PBE run on VHfNbO6 (Cm), on the lattice of VTiNbO6 finished: ⟨dNN⟩ = 1.967 Å, mean bond length between the Hf site and its 6 nearest neighbours = 2.056 Å
PBEsol run on 15R-SiC, (0001) plane strained biaxially by -1.2% finished: cell volume per atom = 10.1 A^3/atom; vs measured: unstrained SiC (P3m1): volume 10.33 Å³/atom (diffraction)
r²SCAN run on Al4TeSeS2, 2D form finished: ⟨dNN⟩ = 2.378 Å, separation of the outermost nuclei along the surface normal = 5.156 Å, lattice constant a = 3.753 Å, b = 6.455 Å, mean bond length between the Al site and its 4 nearest neighbours = 2.474 Å
PBE run on TaWN2 (Pmm2, orthorhombic), biaxially strained by +3% in the (010) plane, cell otherwise fixed finished: density of states within about 0.2 eV of the Fermi energy = 0.447 states/eV per atom, mean magnitude of the group velocity on the Fermi surface = 4.638 10⁵ m/s, strain energy = 48.54 meV per atom, avg. in-plane stress (+ = tension) = 22.85 GPa
PBE run on LaSm (R-3m, rhombohedral) finished: crystallographic density Dx = 6.458 g/cc, ⟨dNN⟩ = 3.735 Å, lattice constant a = 3.735 Å, cell length c = 18.47 Å, mean bond length between the La site and its 12 nearest neighbours = 3.747 Å
MACE-MPA-0 (machine-learned potential) run on W3Ru (Pm-3n) finished: cell volume per atom = 15.1 A^3/atom
BLYP run on L11 PtCu (R-3m) finished: cell volume per atom = 14.9 A^3/atom
PBEsol run on HfMoO5 (Pm, monoclinic), (001) plane strained biaxially by -1.5% finished: cell volume per atom = 13.1 A^3/atom
PBE+U run on SrNi3Sn4O12 (Im-3) finished: cell volume per atom = 12.0 A^3/atom
r²SCAN run on NbN (I4_1md, tetragonal), (001) plane strained biaxially by -0.75% finished: lowest zone-center optical phonon frequency (negative if imaginary) = 222.6 cm-1
r²SCAN+D3(BJ) run on HfSnS2Se2 (P3m1, trigonal) finished: E_form = -1.11 eV per atom
PET-MAD-S 1.6 (machine-learned potential) run on WRuO4 (Cmmm, orthorhombic), (001) plane strained biaxially by +1.2% finished: strain energy = 2.956 meV per atom, avg. in-plane stress (+ = tension) = 3.752 GPa
revPBE run on c-BN, P = 1.5 GPa finished: harmonic mean of the directional hole effective masses = 0.525 mₑ
MACE-MPA-0 (machine-learned potential) run on fluorite-type HgF2 finished: cell volume per atom = 15.2 A^3/atom; vs measured: volume 14.17 Å³/atom (diffraction)
PET-OMAD-S (machine-learned potential) run on C3Si5 (Amm2, orthorhombic) finished: cell volume per atom = 12.3 A^3/atom
PBE run on GaAlO3 (R3, rhombohedral) finished: lattice constant a = 4.995 Å, cell length c = 13.64 Å, crystallographic density Dx = 4.889 g/cc, ⟨dNN⟩ = 1.898 Å